DFT results

When AlYCl₆ (space group C2) ((001) biaxial strain, ε = +2%) is calculated with HSE06+D3 (remark: doubtful), the direction-averaged hole mass mh (harmonic mean) is 2.737 mₑ.

We ran HSE06+D3(BJ) on C₁₀H₂₄P₂O₄ (space group C2/m) (+2% axial strain in the [001] direction) and found that its conduction-band effective mass is 1.82 mₑ.

When MgMnF6 (space group Fm-3m) (spins up-up-down-down) is calculated with r2SCAN, the maximum site-projected spin moment is 2.401 μB and the energy relative to the ferromagnetically initialized state is -1.677 meV per Mn atom.

We ran r2SCAN on CoB (cobalt monoboride) (space group Pnma) ([100]–[010] shear strain: +4.5%) and found that its energy relative to the unstrained structure is 8.441 meV/atom and its shearing stress (τ) is 7.969 GPa.

When TiAlAgS₄ (space group C2) is calculated with r2SCAN (remark: doubtful), the direction-averaged hole mass mh (harmonic mean) is 1.309 mₑ.

We ran rVV10 on C4H5N3O5 (space group P-1) and found that its volume per atom is 9.5 Å³ per atom. When it is measured, the volume is 9.84 Å³/atom (170 K, diffraction).

We ran r2SCAN on AlCo₄Mn₃ (space group Cmcm) and found that its ΔHf is -0.27 eV atom⁻¹.

When Cd5HgS3Te3 (space group Cm) (+1.6% biaxial strain in the (001) plane, other dimensions held) is calculated with PBEsol, the half-trace of the in-plane stress tensor (compression negative) is 1.617 GPa.

When MgVI4 (space group C2/m) (spins up-up-down) is calculated with rev-vdW-DF2, the maximum site-projected spin moment is 2.582 μB and the E − E(FM start) is 2.138 meV per V atom.

We ran MACE-MPA-0 (machine-learned potential) on SnAlAgTe₄ (space group I4̄) and found that its shear modulus (VRH average) is 12.70 GPa, its aggregate Young's modulus Y (VRH) is 32.58 GPa, its elastic modulus C11 is 33.85 GPa, its elastic modulus C12 is 17.39 GPa, its elastic modulus C13 is 21.39 GPa and its elastic modulus C33 is 37.65 GPa.

When Na₂BaGeSSe₃ (space group P1) is calculated with BEEF-vdW (remark: doubtful: it includes the strain energy of another functional's geometry), the ΔHf is -1.17 eV atom⁻¹.

We ran DD-r²SCANH on MgSr₂BaSb₂O (space group I4mm) and found that its calculated energy band gap is 1.66 eV.

When Ge₆Si₃C (space group R3m) is calculated with r2SCAN, the volume per atom is 19.8 Å³ per atom.

When CuZnAg₈La₁₀ (space group I4/mmm) is calculated with r2SCAN, the electronic density of states near the Fermi level (within about 0.4 eV) is 0.970 states/eV per atom.

We ran PBEsol on TaAg8 (space group I4/mmm) (at 6 GPa) and found that its volume per atom is 16.2 Å³ per atom.

When Ta5Mn4Rh (space group P4/mmm) is calculated with PBEsol, the shear modulus (VRH average) is 92.87 GPa, the aggregate Young's modulus Y (VRH) is 248.6 GPa, the elastic modulus C11 is 444.0 GPa, the elastic modulus C12 is 133.8 GPa, the elastic modulus C13 is 196.4 GPa and the elastic modulus C33 is 366.2 GPa.

When rosiaite (lead metaantimonate) is calculated with PET-OMAD-S (machine-learned potential), the volume per atom is 14.7 Å³ per atom. As measured, it has a volume of 14.54 Å³/atom (diffraction).

When VPt3 (space group Pm-3m) is calculated with PBEsol+SOC, the total magnetic moment per atom is 0.32 μB/atom. Experimentally, VPt3 (Pm-3m) has a saturation moment per atom of 0.025 μB (4.2 K, high-field magnetization to 150 kOe).

When CoRbC₄O₄ (space group I4̄) is calculated with BEEF-vdW, the conduction-band effective mass is 2.70 mₑ.

When Cd₂SrK₂Te₄ (space group C2/m) (-2.4% biaxial strain parallel to (010), zero out-of-plane strain) is calculated with PET-OMat-S (machine-learned potential), the energy relative to the unstrained structure is 5.380 meV/atom and the half-trace of the in-plane stress tensor (compression negative) is -1.010 GPa.

When Ti2Mn2Co2AlGe (space group P-4m2) is calculated with PET-OMat-S (machine-learned potential), the ΔHf is -0.46 eV atom⁻¹.

When Mo₂TaS₅Te (space group P3m1) is calculated with rev-vdW-DF2, the electronic density of states near the Fermi level (within about 0.2 eV) is 0.286 states/eV per atom, the shear modulus (VRH average) is 36.50 GPa, the aggregate Young's modulus Y (VRH) is 89.61 GPa, the elastic modulus C11 is 196.9 GPa, the elastic modulus C12 is 53.47 GPa and the elastic modulus C13 is 14.11 GPa.

When PbRbIBr₂ (space group Cmc2₁) is calculated with revTPSS, the calculated minimum vertical band gap is 2.950 eV.

When Mn₃CoFe₂ (space group P2/m) ((010) biaxial strain, ε = -0.5%) is calculated with PBEsol, the maximum first-shell bond length around cobalt is 2.438 Å and the (010) out-of-plane strain is 0.249 %.

We ran PET-OMAD-S (machine-learned potential) on InAgSeS (space group R3m) and found that its ΔHf is -0.35 eV atom⁻¹.

We ran HSE06 on CrSCl (chromium sulfide chloride) (space group P3m1) (under an applied pressure of 2 GPa) and found that its total magnetic moment per atom is 1.00 μB/atom.

When TlTaO4 (space group P2/c) is calculated with r2SCAN, the direction-averaged hole mass mh (harmonic mean) is 0.976 mₑ, the shear modulus (VRH average) is 54.12 GPa, the aggregate Young's modulus Y (VRH) is 145.6 GPa, the Poisson's ratio (Voigt–Reuss–Hill average) is 0.345 and the longitudinal acoustic velocity (polycrystalline average) is 4.868 km s⁻¹.

We ran PBEsol on KHCl2 (space group R-3m) (remark: doubtful) and found that its direction-averaged hole mass mh (harmonic mean) is 1.980 mₑ.

When Li2PtH6 (space group Fm-3m) (-2% uniaxial strain along [110]) is calculated with vdW-DF-C09, the calculated energy band gap is 2.43 eV.

We ran rev-vdW-DF2 on MnTe₂ (manganese ditelluride) (space group Cmce) ((001) biaxial strain, ε = +1.6%) and found that its lattice parameter a is 3.842 Å, its b-axis lattice constant is 6.549 Å, its c lattice constant is 12.38 Å, its calculated density is 6.613 g/cm³, its mean NN distance is 2.665 Å and its minimum first-shell coordination distance d_min of Mn is 2.665 Å. Measurements on unstrained MnTe2 (Pa-3) find a density of 6.15 g/cm³ (from lattice constant).

When C₇H₃F₂N (space group P2₁/m) (under an applied pressure of 4 GPa) is calculated with r²SCAN+D3(BJ), the lowest q = 0 optical phonon frequency ν_opt (minus sign if imaginary) is 52.28 1/cm.

We ran TPSS on PdCo4Ag (space group F-43m) and found that its total magnetic moment per atom is 1.24 μB/atom.